DFT results

Formula	Space group	Functional	Remark	Result	experiment
rhombohedral CsGeBr$_{3}$	-	DFT-HSE06	-	average volume per atom 38.5 Å³/atom	-
rhombohedral perovskite CsGeCl$_{3}$	-	PBE0	-	computed minimum direct band gap 3.82 eV	-
CeVO4	I41/amd	SCAN	-	formation enthalpy -3.27 eV atom⁻¹	-
CeNiC$_{2}$	Amm2	r²SCAN0	-	lattice parameter a 3.892 Å; unit cell dimension b 4.506 Å; unit cell dimension c 6.121 Å	a = 3.874, b = 4.546, c = 6.159 Å (orthorhombic Amm2, 293 K, single crystal XRD, on the paper's own axes)
A15 Mo$_{3}$Si	-	HSE06+D3	-	average volume per atom 13.8 Å³/atom	volume 14.64 Å³/atom (diffraction)
rock-salt KCl	Fm$\bar{3}$m	PBE0	-	formation enthalpy -2.10 eV atom⁻¹	formation enthalpy -436 kJ/mol (NaCl type)
CuCd(SeO$_{3}$)$_{2}$	P2$_{1}$/c	PBE0	in its own antiferromagnetic order	net spin moment 0.00 μB/atom	-
La$_{3}$Ni	Pnma	DFT-PBE	-	lattice parameter a 7.175 Å; unit cell dimension b 10.254 Å; unit cell dimension c 6.607 Å	-
rubidium-intercalated graphite (RbC$_{8}$)	-	r²SCAN0	-	formation enthalpy -0.05 eV atom⁻¹	formation enthalpy -47.8 kJ/mol, or -0.055 eV/atom
β-GaN	-	DFT-PBE	-	formation enthalpy -0.44 eV atom⁻¹	GaN (P63mc): formation enthalpy -160 kJ/mol (298 K, thermochemical tables)
CsCl-type CsBr	Pm$\bar{3}$m	optB86b-vdW	-	lattice parameter a 4.263 Å	a = 4.296 Å (CsCl type)
Sr(NO$_{3}$)$_{2}$	Pa$\bar{3}$	revPBE	-	lattice parameter a 8.128 Å	a = 7.826 Å (cubic)